- WMoC (I-4m2): SevenNet-l3i5 (machine-learned potential) Voigt–Reuss–Hill shear modulus 77.11 GPa, Young's modulus E in the Hill approximation 208.6 GPa, single-crystal elastic constant C11 496.8 GPa, single-crystal elastic constant C12 189.7 GPa, single-crystal elastic constant C13 170.8 GPa, single-crystal elastic constant C33 234.2 GPa
- Li₂SnBr₄Cl₂ (I4/mmm, tetragonal): AM05 lowest zone-center optical phonon frequency (negative if imaginary) -167.2 1/cm
- aluminum gallium selenide Al₃GaSe₆ (R3, rhombohedral): MACE-MPA-0 (machine-learned potential) single-crystal elastic constant C44 19.43 GPa, Poisson's ratio (Hill) 0.330, polycrystalline P-wave velocity 4.523 km s⁻¹, vt (polycrystal) 2.280 km s⁻¹, Debye characteristic temperature from elastic data 274.8 K
- LiH (Fm-3m), -2% biaxial strain in the (001) plane: PBEsol volume per atom 7.6 Å3/atom; vs measured: unstrained LiH (Fm-3m): volume = 8.16 Å³/atom (diffraction)
- Pt2SSeTe2 (Pm), +2% biaxial strain in the (001) plane: r2SCAN+rVV10 volume per atom 22.5 Å3/atom
- cristobalite-type BPO₄ (I4̄, tetragonal), +2.25% (001) biaxial strain, out-of-plane dimension fixed: r2SCAN+D3(BJ) theoretical minimum direct energy gap 8.299 eV
- TaNbC2 (P-6m2): PBE incompressibility 247 GPa
- CuAlC2O6 (R-3): r²SCAN single-crystal elastic constant C33 123.9 GPa, single-crystal elastic constant C44 5.45 GPa
- Ga₈PAs₆Sb (Pmm2, orthorhombic), (001)-plane biaxial strain: -2%: PBEsol volume per atom 22.5 Å3/atom
- Cr₂SiP₄ (Pnma, orthorhombic): PBE ΔHf -0.25 eV per atom
- nevskite (BiSe): LDA (remark: doubtful: it includes the strain energy of another functional's geometry) ΔHf -0.30 eV per atom; vs measured: formation enthalpy = -48.1 kJ/mol (298.15 K, direct synthesis calorimetry)
- Hf2ZrC3 (C2/m): PBEsol volume per atom 12.4 Å3/atom
- t-ZrO₂, (110)-plane biaxial strain: +3%: PBE volume per atom 12.1 Å3/atom; vs measured: unstrained ZrO2 (P42/nmc): volume = 11.13 Å³/atom (diffraction)
- Co₃Ni₃P₂As₄ (Cm, monoclinic): MACE-MPA-0 (machine-learned potential) lowest zone-center optical phonon frequency (negative if imaginary) 78.17 1/cm
- SnSiGe2 (R3m): GFN1-xTB (tight binding) volume per atom 25.3 Å3/atom
- zirconium tantalum carbide ZrTa₂C₃ (C2/c, monoclinic): PET-MAD-S 1.6 (machine-learned potential) ΔHf -0.85 eV per atom